First-principles data

Sr₂RuPbO₆ (space group I4/m) / MACE-MPA-0 (machine-learned potential) (remark: without LO-TO splitting) / highest Γ-point phonon frequency 470 cm^-1
PtSSe, two-dimensional structure, biaxial strain ε∥ = +0.8% / SevenNet-0 (machine-learned potential) (remark: without LO-TO splitting) / highest Γ-point phonon frequency 264 cm^-1
AuNi2Sn (space group Amm2) / MACE-MPA-0 (machine-learned potential) (remark: without LO-TO splitting) / highest Γ-point phonon frequency 193 cm^-1
Mg2SiO4 (space group P-3m1), +3% biaxial strain in the (10-10) plane, other dimensions held / PET-OMat-S+D3(BJ) (machine-learned potential) (remark: without LO-TO splitting) / highest Γ-point phonon frequency 905 cm^-1; vs experimental value: unstrained Mg2SiO4 (spinel, Fd-3m): highest zone-centre phonon = 837 cm⁻¹ (powder, micro-Raman)
PbSrF₄ (space group R3̄m) / PET-MAD-S 1.6 (machine-learned potential) (remark: without LO-TO splitting) / highest Γ-point phonon frequency 302 cm^-1
ZrNbBSi (space group R3m) / PET-OMat-S (machine-learned potential) (remark: without LO-TO splitting) / highest Γ-point phonon frequency 528 cm^-1
Al₃As₂Sb (space group I4̄m2) / DFT-PBE (remark: without LO-TO splitting) / highest Γ-point phonon frequency 358 cm^-1
B2 AgLa / PET-MAD-S 1.6 (machine-learned potential) (remark: without LO-TO splitting) / highest Γ-point phonon frequency 91 cm^-1